Calculated properties

| crystal | symmetry | case | theory | computed E<sub>gap</sub> [eV] | expt. |
|---|---|---|---|---|---|
| rutile-type MgF<sub>2</sub> | - | - | GW (G₀W₀@PBE) | 11.14 | band gap = 12.2 eV |
| tetragonal NbNO | I4<sub>1</sub>md, No. 109 | - | PBE0@PBE | 3.09 | NbNO (P21/c): band gap = 2.1 eV (film) |
| cubic CsCdCl<sub>3</sub> | Pm-3m, No. 221 | - | HSE06 | 2.86 | CsCdCl3 (P63/mmc): optical gap = 4.75 eV (optical absorption) |
| wurtzite ZnSe | P63mc | - | PBE | 1.18 | band gap = 2.8 eV (wurtzite, 300 K, direct) |
| HgSbSeS<sub>2</sub> | - | atomically thin sheet, +1.6% equibiaxial in-plane strain | HSE06@PBE | 1.97 | - |
| LiNbO3-type NiTiO<sub>3</sub> | - | (0001) in-plane biaxial strain of +1% | r2SCAN | 2.23 | - |
| orthorhombic calcium cadmium zinc oxide (CaCdZn<sub>2</sub>O<sub>4</sub>) | Amm2, No. 38 | (010) in-plane biaxial strain of -1.5% | HSE06 | 2.36 | - |
| monoclinic yttrium aluminum oxide (YAlO<sub>3</sub>) | C2/m, No. 12 | - | r²SCAN+rVV10 | 4.49 | - |
| CuP2 | P21/c | +1.6% uniaxial strain along [010] | LDA | 0.78 | unstrained CuP2 (P21/c): band gap = 1.51 eV (optical absorption edge at room temperature) |
| trigonal tantalum niobium vanadium nitride (Ta<sub>3</sub>Nb<sub>2</sub>VN<sub>6</sub>) | P3, No. 143 | (0001) in-plane biaxial strain of -1.2% | optB86b-vdW | 0.00 | - |
| GaTaAs2Br2 | Pm | at 0.5 GPa | LDA | 0.30 | - |
| rhombohedral aluminum indium gallium oxide (Al<sub>2</sub>InGaO<sub>6</sub>) | R3, No. 146 | +0.8% strain applied along the [11-20] axis | HSE06@PBE | 4.73 | - |